Computed values

Within Stillinger-Weber (force field), HgZn₅S₅Se [P3m1, no. 156] is found to have a V/N of 21.2 Å³/atom.

Within rVV10, MgBi₂Te₄ [R-3m, no. 166] is found to have a V/N of 33.6 Å³/atom.

K₂CdSnS₄ [I-42m, no. 121] (+1.5% biaxial strain in the (110) plane) was studied in PBEsol, where its V/N equals 25.3 Å³/atom.

Sc₄HfTiIn₆ [I4/mmm, no. 139] (+0.75% biaxial strain in the (001) plane) was studied in PET-OMat-S (machine-learned potential), where its V/N equals 22.0 Å³/atom.

KAuO₂ [Cmcm, no. 63] was studied in SevenNet-0 (machine-learned potential), where its V/N equals 20.7 Å³/atom. When KAuO2 (Pmmm) is measured, the volume is 15.75 Å³/atom (diffraction).

Within r2SCAN+SOC, NbMoW [Imma, no. 74] is found to have a V/N of 17.3 Å³/atom.

vacancy-ordered double perovskite Cs2PtCl6 [Fm-3m] was studied in TPSS, where its V/N equals 33.6 Å³/atom. In the lab, it shows a volume of 29.35 Å³/atom (diffraction).

Within r2SCAN, Ag₂GaInS₄ [I-4, no. 82] is found to have a V/N of 23.0 Å³/atom.

FeIr₅ [Cmmm, no. 65] (+1.2% uniaxial strain along [100]) was studied in HSE06, where its V/N equals 14.0 Å³/atom.

Ag₃ZnAl₆ [P-3m1, no. 164] was studied in PBEsol, where its V/N equals 16.1 Å³/atom.

Rb₂AgInI₄ [P2/m, no. 10] was studied in r2SCAN, where its V/N equals 42.9 Å³/atom.

Na₂AgAsS₄ [I-4, no. 82] was studied in MACE-MPA-0 (machine-learned potential), where its V/N equals 23.5 Å³/atom.

Within HSE06, MgTiAu4 [Cmmm] is found to have a V/N of 17.0 Å³/atom.

hcp Re [P63/mmc] was studied in r2SCAN, where its V/N equals 14.7 Å³/atom. Measurements on it find a volume of 14.71 Å³/atom (diffraction).

In₂AlP₂As [I-4m2, no. 119] (+1.6% biaxial strain in the (001) plane) was studied in r2SCAN, where its V/N equals 25.0 Å³/atom.

BaScPdCd [R3m, no. 160] was studied in r2SCAN, where its V/N equals 29.6 Å³/atom.